At the DFT (LDA) level, the (001) surface plane of B11 TiCu (t_film = 17.5 Å) shows a D(E) averaged from about 0.2 eV below to about 0.2 eV above EF of 0.917 states/eV per atom. According to SCAN, NbTiS4 (space group P-6m2) has a D(E) averaged from about 0.4 eV below to about 0.4 eV above EF of 0.495 states/eV per atom. At the DFT (LDA) level, tetragonal ScIn3Te4 (space group I-42m, no. 121) (remark: without LO-TO splitting) shows an ω_max(Γ) of 228 cm^-1. At the DFT-r2SCAN level, the (110) surface plane of tetragonal NaBi (space group P4/mmm, no. 123) (t_film = 14.4 Å) shows a WF of 3.03 eV. According to HSE06@PBE, the (10-10) surface plane of hexagonal ZrSiC2 (space group P63mc, no. 186) (t_film = 14.3 Å) has a CBM depth below vacuum of 2.80 eV. According to DFT-PBEsol, monoclinic Cd2MgHgS2Te2 (space group Cm, no. 8) has a formation enthalpy of -0.53 eV atom⁻¹. According to r2SCAN+D3(BJ), demicheleite-(Cl) (BiSCl) (space group Pnma) has a calculated maximum bandgap in the neighbourhood of the Fermi energy of 2.163 eV and a calculated occupied-unoccupied gap of 2.163 eV. Experimentally, BiSCl (Pnma) has a band gap of 1.89 eV (SbSI type). At the B3LYP level, a neutral O vacancy defect (site 3 of 3) in Ruddlesden–Popper Sr3Ti2O7 (space group I4/mmm, no. 139) (48 atoms/cell) (remark: doubtful: the moment doesn't fit the electron count, so bands are partly filled on this k-mesh) shows a calculated maximum bandgap in the neighbourhood of the Fermi energy of 3.502 eV, a calculated occupied-unoccupied gap of 0.000 eV, a total spin magnetic moment of the cell of 1 μB and a maximum site-projected spin moment of 0.159 μB. In experiments on undoped Sr3Ti2O7 (layered perovskite, I4/mmm), the band gap is 3.2 eV. According to DFT-PBE, a substitutional vanadium impurity at the Nb site in orthorhombic TiNbAl6 (space group Cmmm, no. 65) (sublattice concentration 1/4) has a D(E) averaged from about 0.4 eV below to about 0.4 eV above EF of 0.343 states/eV per atom. At the MACE-MPA-0 (machine-learned potential) level, B substituting for Si (site 2 of 2) in Sn2Si3Ge5 (space group I-4m2) (1 in 9) shows an energy of substitution of 1.03 eV. At the DFT-r2SCAN level, a film, in (100) orientation, of ordered Hf0.5Ti0.5O2 (~8 Å thick) shows a CBM depth below vacuum of 3.67 eV. At the DFT (LDA) level, the (10-10) surface of wurtzite CdS (space group P63mc) (3.6 Å film) shows an IP of 6.03 eV. In experiments on CdS (P63mc), the ionisation energy is 7.26 eV (photoemission). At the DFT (LDA) level, cubic Co3Ag (space group Pm-3m, no. 221) shows a calculated E_gap of 0.00 eV. According to HSE06@PBE, an ultrathin sheet of 1T-hafnium(IV) selenide (space group P-3m1, no. 164) (number of layers: 3) has a calculated E_gap of 1.15 eV. In the lab, bulk HfSe2 (1T octahedral layered, P-3m1) shows a band gap of 1.13 eV. At the PBE+D3(BJ) level, an ultrathin sheet of orthorhombic antimony(III) selenide (space group Pnma, no. 62) (1-layer-thick film) shows an energy of cleavage of 0.55 J m-2. According to vdW-DF-cx, monoclinic NbMoSe4 (space group Cm, no. 8) has an atomic volume of 21.0 Å3/atom. According to DFT-PBE, the (010) surface plane of monoclinic Os2P2NCl (space group Pc, no. 7) (t_film = 16.8 Å) (remark: doubtful: it includes the strain energy of another functional's geometry) has a surface energy γ of 0.09 J m-2. At the DFT-PBE level, NaCl-type yttrium monoantimonide shows a D(E) averaged from about 0.2 eV below to about 0.2 eV above EF of 0.144 states/eV per atom. At the HSE06@PBE level, the (010) surface of Zn2SSe (space group Cm) (9.7 Å film) shows a calculated minimum direct band gap of 3.194 eV. At the DFT-PBEsol level, a substitutional As impurity at the Sn site in hexagonal Ni3Sn (space group P63/mmc, no. 194) (sublattice concentration 1/6) shows a cell parameter a of 5.195 angstrom, a unit-cell parameter c of 4.179 angstrom, a mean distance between the dopant and its 12 nearest neighbours of 2.551 angstrom and an atomic volume change ΔΩ/Ω0 of -1.718 %. According to BLYP, a neutral O interstitial in Sc2InN3 (space group I4/mmm) (30-atom cell, from the pure elements) (remark: doubtful: it includes the strain energy of another functional's geometry) has an energy of formation of 1.09 eV. According to WC, the (11-20) surface plane of rhombohedral GaInAsSb (space group R3m, no. 160) (t_film = 8.8 Å) has a CBM depth below vacuum of 3.90 eV. According to rSCAN, Zn substituting for Pt (next to 3 Ge, 3 Ni, 3 Pt and 1 Si) in Pt3Ni5Ge2Si2 (space group P3m1) (16.7% Zn) has a D(E) averaged from about 0.4 eV below to about 0.4 eV above EF of 0.370 states/eV per atom. At the MACE-MPA-0+D3(BJ) (machine-learned potential) level, ilmenite-type NaNbO3 (space group R-3) shows an elastic constant C44 of 27.42 GPa, a VRH Poisson's ratio of 0.281, a polycrystalline longitudinal sound velocity of 5.520 km/s, a transverse elastic wave velocity in the polycrystal of 3.049 km/s and a Debye temperature derived from elastic moduli of 430.0 K.